When Sn₄Ba₈S₁₅ [Pca2₁] is calculated with PBE+D3, the formation energy is -1.56 eV per atom.
When Heusler Ni2HfAl [Fm-3m] is calculated with BEEF-vdW, the formation energy is -0.63 eV per atom. Experimentally, it has a formation enthalpy of -232.8 kJ/mol (high-temperature direct synthesis calorimetry).
We ran rev-vdW-DF2 on CuHg(SeO3)2 [P21/c] and found that its formation energy is -0.72 eV per atom.
When jadarite LiNaHSiB₃O₈ is calculated with RPBE, the formation energy is -2.21 eV per atom.
When VOCl [Pmmn] is calculated with PBE+U, the formation energy is -2.08 eV per atom. Experimentally, VOCl (Pmmn) has a formation enthalpy of -607 kJ/mol (298 K).
We ran PBE0 on Nb₅Si₃ (pentaniobium trisilicide) [I4/mcm] and found that its formation energy is -0.85 eV per atom. Experimentally, it has a formation enthalpy of -451.87 kJ/mol (298 K).
When double perovskite barium yttrium tantalate [Fm-3m] is calculated with r2SCAN+rVV10, corrected for spin-orbit coupling, the formation energy is -3.54 eV per atom.
We ran AM05 on Nb₂Cs₃AsSe₁₁ [Cc] and found that its formation energy is -0.76 eV per atom.